Band gap: calculated and measured

defect stannite ZnGa2Se4 (I-42m). Calculations give 2.09 eV with DFT-HSE06, 1.00 eV with DFT-PBE, 1.60 eV with DFT-r2SCAN, 0.95 eV with DFT (LDA) and 1.05 eV with DFT-PBEsol. Measurements give 2.44 eV (defective stannite, single crystal, 0 K, temperature-dependent optical absorption).

hexagonal Mn3Sn (P63/mmc). Calculations give 0.00 eV with DFT-HSE06, 0.00 eV with DFT (LDA), 0.00 eV with DFT-PBEsol, 0.00 eV with DFT-r2SCAN and 0.00 eV with HSE03. Experiment gives 0 eV (a metal, no gap).

CuTe2Cl (P21/c). Calculations give 1.20 eV with DD-r2SCANH with spin-orbit coupling, 1.18 eV with HSEsol, 0.48 eV with DFT (LDA), 0.72 eV with DFT-r2SCAN and 1.19 eV with DFT-HSE06. Experiment gives 1.2 eV (optical gap, single crystal, 298 K, spectral reflectance).

RbSc(SeO3)2 (P63mc). Calculations give 4.14 eV with DFT (LDA), 5.93 eV with DFT-HSE06, 4.17 eV with DFT-PBE, 4.20 eV with DFT-PBEsol and 6.78 eV with PBE0. Experiment gives 4.9 eV (optical gap, 298 K, UV-vis diffuse reflectance).

HgCd(SCN)4 (I-4). Calculations give 2.64 eV with DFT-PBEsol, 3.60 eV with DFT-HSE06, 5.00 eV with DD-RSH-CAM, 2.43 eV with DFT (LDA) and 2.85 eV with DFT-r2SCAN. Measurements give 3.27 eV.

NiAs-type PtBi. Calculations give 0.00 eV with DFT (LDA), 0.00 eV with DFT-r2SCAN, 0.00 eV with WC, 0.00 eV with vdW-DF-cx and 0.00 eV with DFT-HSE06. Measurements give 0 eV (B8_1, a metal, no gap).

Chevrel LiMo6Se8. Calculations give 0.00 eV with DFT-HSE06 and 0.00 eV with DFT-r2SCAN. In the lab it is 0 eV (a metal, no gap).

LaCuOS (P4/nmm). Calculations give 2.91 eV with DFT-HSE06, 2.50 eV with GW (G0W0 from PBE), 3.66 eV with PBE0, 1.57 eV with DFT-PBEsol and 1.54 eV with DFT (LDA). Experiment gives 3.14 eV (tetragonal, direct) and 3.1 eV (ZrCuSiAs type).

NiAs-type PtSn (P63/mmc). Calculations give 0.00 eV with DFT (LDA), 0.00 eV with DFT-PBEsol, 0.00 eV with PW91, 0.00 eV with HSEsol+SOC and 0.00 eV with DFT-PBE. In the lab it is 0 eV (B8_1, a metal, no gap).

Cu3TaS4 (P-43m). Calculations give 0.48 eV with DFT (LDA), 0.65 eV with DFT-r2SCAN, 1.47 eV with DFT-HSE06, 0.50 eV with optB88-vdW and 0.50 eV with DFT-PBEsol. In the lab it is 2.7 eV (optical gap, at an unstated temperature, by optical absorption) and 2.83 eV (powder, optical spectroscopy).

CePdIn (P-62m). Calculations give 0.00 eV with DFT-r2SCAN and 0.00 eV with DFT-PBE. Measurements give 0 eV (a metal, no gap).

EuBiS2F (P4/nmm). Calculations give 0.00 eV with DFT-r2SCAN. In the lab it is 0 eV (a metal, no gap).